DFT results

1. FePd [I41/amd], +1% biaxial strain in the (001) plane, other dimensions held: LDA net magnetic moment 1.6 μB per atom [experiment: unstrained Fe0.5Pd0.5 (alloy, Fm-3m): saturation moment per atom 1.586 μB]
2. Ca3EuSn8 [P-3m1]: PBEsol net magnetic moment 0.6 μB per atom
3. InNi3 [Pm-3m, cubic], uniaxial [001] strain of +1.2%: PBEsol net magnetic moment 0.2 μB per atom
4. CoFe2 [I4/mmm, tetragonal], at 16 gigapascals: PBEsol net magnetic moment 2.2 μB per atom
5. Co2YP2 [I4/mmm, tetragonal], -2.4% equibiaxial strain in (100): LDA (VWN) net magnetic moment 0.2 μB per atom
6. manganese orthovanadate [P-1, triclinic]: PBEsol net magnetic moment 1.2 μB per atom
7. VAlNaO4 [I-4, tetragonal]: r2SCAN+D3(BJ) net magnetic moment 0.1 μB per atom
8. ZnFe3 [P4/mmm, tetragonal]: SCAN net magnetic moment 2.0 μB per atom
9. CoRh2Mo3 [P-6m2, hexagonal]: HSE06 (remark: doubtful: the run may have ended in a false, metastable or unconverged electronic or spin state) net magnetic moment 0.4 μB per atom
10. VZrBr6 [P-31m, trigonal], at 1.5 gigapascals: LDA net magnetic moment 0.0 μB per atom
11. Al2Co2Ti [I4/mmm, tetragonal], at 4 gigapascals: r2SCAN net magnetic moment 0.7 μB per atom
12. VMgCl6 [R-3, rhombohedral], same cell size and shape as MgCrCl6: r2SCAN net magnetic moment 0.1 μB per atom
13. Cr4MnCaSe8 [F-43m, cubic], uniaxial [111] strain of -0.5%: r2SCAN+rVV10 net magnetic moment 1.2 μB per atom
14. Ba2RuInO6 [Fm-3m]: B1WC (remark: not the ground state) net magnetic moment 0.3 μB per atom
15. Mn2SrCl6 [P-31m, trigonal]: HSE06 net magnetic moment 1.1 μB per atom
16. In2TiY2 [Immm, orthorhombic]: TM net magnetic moment 0.4 μB per atom